Experimentally, Hg3(BO3)2 (R-3c) has a volume of 13.55 Å³/atom (293 K, diffraction). Calculations on Hg3(BO3)2 (No. 167) with r²SCANh yield a volume of 14 Å³ per atom. With r²SCAN+rVV10, we obtain for Rb3Au2Br (No. 139) a volume of 40 Å³ per atom. Calculations on Cr4O5(OH)3 (No. 8) with r²SCAN+U yield a volume of 8 Å³ per atom. With r²SCAN, we obtain for Ba3Mo2O5N2 (No. 44) a volume of 15 Å³ per atom. Calculations on CsRbO (No. 12) with r²SCAN+rVV10 yield a volume of 30 Å³ per atom. Calculations on CsAgMg2Te3 (No. 131) with r²SCAN+rVV10 yield a volume of 36 Å³ per atom. When MnPO4·H2O (C2/c) is measured, the volume is 9.05 Å³/atom (4 K, diffraction). With r²SCAN, we obtain for serrabrancaite (MnPO4·H2O) a volume of 10 Å³ per atom. With GGA-PBE, we obtain for MnNi2Pt (No. 123) a volume of 13 Å³ per atom. Calculations on NbTl7Se2 (No. 187) with r²SCAN yield a volume of 28 Å³ per atom. With r²SCAN, we obtain for ThCuAsO (No. 129) a volume of 17 Å³ per atom. Calculations on KCrV2O7 (No. 13) with r²SCAN+U yield a volume of 12 Å³ per atom. With GGA-PBE, we obtain for Cs2ZnSn4 (P2/c) a volume of 47 Å³ per atom. With r²SCAN, we obtain for KNa3FeO3 (No. 36) a volume of 18 Å³ per atom. Experiment gives Cr2B3 (Cmcm) a volume of 8.10 Å³/atom (diffraction). With GGA-PBE, we obtain for Cr2B3 (No. 63) a volume of 8 Å³ per atom. When BaGa2As2 (P21/c) is measured, the volume is 25.62 Å³/atom (200 K, diffraction). Calculations on BaGa2As2 (No. 166) with GGA-PBE yield a volume of 27 Å³ per atom. Calculations on NaCuNb2S4 (No. 156) with r²SCANh yield a volume of 17 Å³ per atom. With r²SCAN+U+rVV10, we obtain for Cs2LiMnCl6 (No. 123) a volume of 26 Å³ per atom. With r²SCAN+D4, we obtain for Bi2Zn3Te6 (No. 157) a volume of 32 Å³ per atom. Calculations on Sr3Fe2O8 (No. 166) with r²SCAN yield a volume of 14 Å³ per atom. Calculations on LiHoAs2 (P4/nmm) with GGA-PBE yield a volume of 20 Å³ per atom. Calculations on TlGeTe2 (No. 12) with r²SCAN+rVV10 yield a volume of 35 Å³ per atom. With GGA-PBE, we obtain for SmLuO3 (No. 8) a volume of 14 Å³ per atom. Calculations on Gd3MnCl (No. 156) with GGA-PBE yield a volume of 28 Å³ per atom. With r²SCAN, we obtain for Ba2AgWO6 (No. 87) a volume of 15 Å³ per atom.